SOGGA predicts that hexagonal Ir₂SnGe (space group #187) (1 + 1 superlattice) has a volume per atom of 17.5 Å^3/atom.
PET-OMat-S (machine-learned potential) gives orthorhombic Hf₆SnGeN₂ (space group #38) (1 + 1 superlattice) a volume per atom of 17.0 Å^3/atom.
MACE-MPA-0 (machine-learned potential) gives Cr4CoNiB4 (space group Pmmn) (2 + 2 superlattice) a volume per atom of 8.7 Å^3/atom.
DFT-HSE06 predicts that monoclinic V₂Rh (space group #12) has a volume per atom of 13.2 Å^3/atom.
MACE-MPA-0 (machine-learned potential) gives PtRhCo8 (space group P21/m) (2 + 2 superlattice) a volume per atom of 11.9 Å^3/atom.
DFT-PBEsol predicts that cubic RhSbS (space group #198) has a volume per atom of 18.1 Å^3/atom.
DFT-HSE06 predicts that rhombohedral Sc₄Ir₂CoNi (space group #166) (2 + 2 superlattice) has a volume per atom of 16.0 Å^3/atom.
r2SCAN+D3(BJ) predicts that cubic ZnSe (space group #225) has a volume per atom of 18.4 Å^3/atom. In the lab, ZnSe (F-43m) shows a volume of 22.76 Å³/atom (diffraction).
HSEsol gives CsRbCd2Sb2 (space group P4mm) a volume per atom of 34.4 Å^3/atom.
DFT-PBEsol gives orthorhombic V₄MnCrAl₂ (space group #47) (2 + 2 superlattice) a volume per atom of 12.6 Å^3/atom.
DFT-HSE06 gives cubic LiLuPdSi (space group #216) a volume per atom of 16.0 Å^3/atom.
PET-OMat-S (machine-learned potential) predicts that orthorhombic CoB (space group #62) has a volume per atom of 7.8 Å^3/atom. When it is measured, the volume is 7.86 Å³/atom (diffraction).
DFT-PBEsol gives cubic SbRh₃ (space group #221) a volume per atom of 14.9 Å^3/atom.
DFT-PBEsol predicts that Eu4As2O (space group I4/mmm) has a volume per atom of 24.2 Å^3/atom. In the lab, it shows a volume of 26.57 Å³/atom (diffraction).
SevenNet-l3i5 (machine-learned potential) gives tetragonal TiPtCuAu (space group #119) a volume per atom of 15.2 Å^3/atom.
DFT-PBEsol gives fergusonite YNbO₄ a volume per atom of 12.1 Å^3/atom. As measured, it has a volume of 12.22 Å³/atom (diffraction).
DFT-HSE06 gives tetragonal MgAgAs (space group #129) a volume per atom of 19.1 Å^3/atom. In experiments on MgAgAs (F-43m), the volume is 20.25 Å³/atom (diffraction).
EAM (force field) predicts that TaTi (space group Pm-3m) (1 + 1 superlattice) has a volume per atom of 17.8 Å^3/atom.
DFT-PBEsol gives triclinic SrCaAgMg (space group #2) (2 + 2 superlattice) a volume per atom of 31.4 Å^3/atom.
DFT-PBEsol gives orthorhombic PtSi (space group #62) a volume per atom of 14.9 Å^3/atom. In experiments on it, the volume is 14.95 Å³/atom (diffraction).
DFT-r2SCAN gives cubic ScNi₄Au (space group #216) a volume per atom of 12.9 Å^3/atom.
DFT-r2SCAN predicts that orthorhombic NaCuZrS₃ (space group #63) has a volume per atom of 19.5 Å^3/atom.
HSE12 predicts that rhombohedral Nb₂Mo₂C₃ (space group #166) (2 + 2 superlattice) has a volume per atom of 11.7 Å^3/atom.
DFT-PBEsol predicts that tetragonal Ti₂Co₄IrPt (space group #123) (1 + 1 superlattice) has a volume per atom of 12.1 Å^3/atom.
DFT-PBEsol gives orthorhombic VMoNi₄ (space group #47) (1 + 1 superlattice) a volume per atom of 11.5 Å^3/atom.
PET-OMat-S (machine-learned potential) predicts that MnAsTe2 (space group R-3m) (1 + 1 superlattice) has a volume per atom of 25.3 Å^3/atom.
DFT-PBEsol gives Ti2Ni3 (space group Cmcm) a volume per atom of 12.4 Å^3/atom.
DFT-PBEsol predicts that orthorhombic Zr₂Co₂Pd (space group #71) has a volume per atom of 15.5 Å^3/atom.
MACE-MPA-0 (machine-learned potential) gives tetragonal CaYSeS (space group #99) (2 + 2 superlattice) a volume per atom of 23.5 Å^3/atom.
DFT-r2SCAN gives orthorhombic Ta₅Nb₅Mn₂ (space group #51) (2 + 2 superlattice) a volume per atom of 16.8 Å^3/atom.
SevenNet-0+D3(BJ) (machine-learned potential) gives orthorhombic AgGaSeS (space group #25) (3 + 3 superlattice) a volume per atom of 22.8 Å^3/atom.
vdW-DF2 gives LiLa2AuO2TeS (space group Pmm2) (1 + 1 superlattice) a volume per atom of 21.9 Å^3/atom.